With r²SCAN, we obtain for LuNbN<sub>2</sub> (P6<sub>3</sub>/mmc) (ISPIN = 1) a formation energy per atom of -1.7 eV/atom.
With HSE, we obtain for Ba2SiO4 (I-42m) a formation energy per atom of -3.0 eV/atom. In the lab, Ba2SiO4 (Pnma) shows a formation enthalpy of -2297 kJ/mol (298 K, calorimetry).
Calculations on TiWCo<sub>2</sub>Si<sub>2</sub> (P2<sub>1</sub>/m) (ISPIN = 1) with r²SCAN yield a formation energy per atom of -0.6 eV/atom.
Calculations on Mg<sub>4</sub>NiS<sub>5</sub> (R-3m) with r²SCAN yield a formation energy per atom of -1.4 eV/atom.
With r²SCAN, we obtain for TiMoAl<sub>6</sub> (P4/mmm) a formation energy per atom of -0.4 eV/atom.
With r2SCAN+U, we obtain for BeFeF<sub>5</sub> (C2/c) a formation energy per atom of -3.0 eV/atom.
Calculations on U<sub>3</sub>MoSb<sub>5</sub> (P6<sub>3</sub>/mcm) with r2SCAN+rVV10 yield a formation energy per atom of -0.5 eV/atom.
Calculations on LaAs (lanthanum monoarsenide) (Cmcm) with GGA-PBE yield a formation energy per atom of -1.4 eV/atom. When LaAs (NaCl structure, Fm-3m) is measured, the formation enthalpy is -73 kcal/mol.
With r2SCAN+U, we obtain for VO (vanadium(II) oxide) (Amm2) a formation energy per atom of -2.1 eV/atom. Measurements on VO (Fm-3m) find a formation enthalpy of -100 kcal/mol (298 K).
With r²SCAN, we obtain for Li<sub>4</sub>O(O<sub>2</sub>) (R-3m) a formation energy per atom of -1.7 eV/atom.
Calculations on Li<sub>5</sub>NiN<sub>3</sub> (Cm) with r²SCAN yield a formation energy per atom of -0.3 eV/atom.
Calculations on Cs<sub>2</sub>CaSi<sub>4</sub> (P2<sub>1</sub>/m) with r²SCAN yield a formation energy per atom of -0.2 eV/atom.
With r2SCAN+U+rVV10, we obtain for Fe2O3 (Pnma) a formation energy per atom of -1.7 eV/atom. Experiment gives Fe2O3 (R-3c) a formation enthalpy of -823.5 kJ/mol (298 K, Kubaschewski thermochemical tables).
With r²SCAN, we obtain for β-WB (Cmcm) a formation energy per atom of -0.4 eV/atom. When WB (α, tetragonal Bg α-MoB-type, I41/amd) is measured, the formation enthalpy is -63 kJ/mol (298 K).
Calculations on Co<sub>5</sub>N (I4/m) with r²SCAN yield a formation energy per atom of 0.1 eV/atom.
With r2SCANh, we obtain for Na2CrMoS4 (P3m1) a formation energy per atom of -1.2 eV/atom.